Simulation summary

Calculations on Bi₂RbF₇ (C2/m) with DFT-r2SCAN yield an enthalpy of formation of -2.68 eV per atom. With a Pourbaix diagram (r2SCAN, with tabulated energies of ions and oxides), we obtain for AuKCs (Pnma) (pH: 7) a thermodynamic driving force for aqueous decomposition at pH 7 and a potential of 1.23 V of 2.55 eV per atom, a fraction of non-O, non-H atoms dissolved or released as gas at pH 7 and 1.23 V of 67 % and a volume ratio of oxygen-containing solid products to the parent phase at pH 7 and 1.23 V of 0.0. With r2SCAN+rVV10, we obtain for TlMnAs (P4/nmm) a theoretical density of 7.83 g cm⁻³, a cohesive energy (E_coh) of 3.25 eV per atom and an electronic DOS g(E_F) of 0.127 per eV per atom. Calculations on YLi₃F₆ (Pmn2₁) with DFT-r2SCAN yield a theoretical density of 3.42 g cm⁻³, an energy relative to competing phases of 64 meV atom⁻¹ and a cohesive energy (E_coh) of 5.05 eV per atom. Calculations on Na₃PO₄ (trisodium phosphate) (Pnma) with DFT-r2SCAN yield a theoretical density of 2.69 g cm⁻³, an energy relative to competing phases of 20 meV atom⁻¹ and a cohesive energy (E_coh) of 4.60 eV per atom. In experiments on Na3PO4 (P-421c), the cohesive energy is 3550.7 kJ/mol (enthalpy of atomisation at 298.15 K). Calculations on Be₄ThLaC₄ (P4/mmm) with DFT-r2SCAN yield a magnetic moment per atom of 0.00 μ_B/atom. Calculations on AgNO3 (P21/m) with r2SCAN+rVV10 yield an average volume per atom of 11.7 Å^3/atom. As measured, AgNO3 (Pbca) has a volume of 12.97 Å³/atom (diffraction). Calculations on K2CdSnS4 (C2) with DFT-r2SCAN yield a shear elastic modulus of 10.4 GPa and a Young modulus of 27.3 GPa.